Simulation summary

Within PET-OMAD-S (machine-learned potential), tetragonal CuAg$_{9}$ (space group P4/m) (+3% biaxial strain in the (100) plane) is found to have a volume of 16.4 Å³/atom.
Within r²SCAN+rVV10, trigonal Sn$_{2}$CuNi$_{8}$Co (space group P3m1) is found to have a volume of 12.0 Å³/atom.
Within DFT (LDA), orthorhombic Zn$_{2}$MgTe$_{3}$ (space group Imm2) is found to have a volume of 28.5 Å³/atom.
Within r²SCAN+SOC, monoclinic Ga$_{5}$Al$_{3}$Ca$_{2}$ (space group P2) is found to have a volume of 20.3 Å³/atom.
Within PBEsol+D3, tetragonal CdLi$_{2}$SiTe$_{4}$ (space group I$\bar{4}$2m) (-1.5% uniaxial strain along [001]) is found to have a volume of 29.0 Å³/atom.
tetragonal Al$_{6}$CrHf (space group P4/mmm) was studied in PET-OMat-S (machine-learned potential), where its volume equals 15.9 Å³/atom.
Within DFT-PBEsol, cubic Zr$_{3}$MgAs (space group Pm$\bar{3}$m) is found to have a volume of 24.9 Å³/atom.
tetragonal CdLiAgSiSe$_{4}$ (space group I$\bar{4}$) was studied in PET-OMat-S (machine-learned potential), where its volume equals 25.5 Å³/atom.
SrRh2O6 (space group P-31m) was studied in MACE-MPA-0 (machine-learned potential), where its volume equals 14.4 Å³/atom.
tetragonal CuNiPtFe (space group I$\bar{4}$m2) was studied in DFT-PBEsol, where its volume equals 12.2 Å³/atom.
orthorhombic AlCuZr (space group Imma) was studied in DFT-PBEsol, where its volume equals 15.9 Å³/atom.
monoclinic ScO$_{2}$ (scandium dioxide) (space group C2/m) (-2.4% biaxial strain in the (001) plane) was studied in r²SCAN+D3(BJ), where its volume equals 10.2 Å³/atom.
When unstrained CaMgC2O6 (R-3) is measured, the volume is 10.69 Å³/atom (diffraction). dolomite CaMgC2O6 (space group R-3) (+1.6% uniaxial strain along [11-20]) was studied in DFT-PBEsol, where its volume equals 10.7 Å³/atom.
Within DFT-r2SCAN, MgMnRu2 (space group R-3m) is found to have a volume of 13.8 Å³/atom.
Ca2CrO3Br (space group P4/nmm) was studied in rVV10 (remark: not the ground state), where its volume equals 15.6 Å³/atom.
trigonal Al$_{2}$Cu$_{3}$RhZr$_{2}$ (space group P3m1) was studied in DFT-r2SCAN, where its volume equals 15.7 Å³/atom.
LaHg2Zn (space group Fm-3m) was studied in DFT-r2SCAN, where its volume equals 24.1 Å³/atom.
Within DFT-r2SCAN, orthorhombic Au$_{2}$GeO$_{3}$ (space group Imm2) is found to have a volume of 15.1 Å³/atom.
As measured, S (Fddd) has a volume of 26.15 Å³/atom (293 K, diffraction). Within DFT-r2SCAN, S (space group P3221) is found to have a volume of 27.6 Å³/atom.
Within DFT-PBEsol, Sn5SiC4 (space group Cm) is found to have a volume of 16.9 Å³/atom.
hexagonal Ti$_{2}$Sb (space group P6$_{3}$/mmc) was studied in HSE03, where its volume equals 17.9 Å³/atom.
rhombohedral Al$_{4}$AgNi$_{2}$ (space group R3m) was studied in MACE-MPA-0 (machine-learned potential), where its volume equals 14.5 Å³/atom.
monoclinic Si$_{2}$PN$_{3}$ (space group P2$_{1}$) was studied in MACE-MPA-0 (machine-learned potential), where its volume equals 11.3 Å³/atom.
Experiment gives C6H9BrN2S2 (C2/c) a volume of 11.80 Å³/atom (291 K, diffraction). Within HSE06+D3, monoclinic C$_{6}$H$_{9}$BrN$_{2}$S$_{2}$ (space group C2/c) is found to have a volume of 11.6 Å³/atom.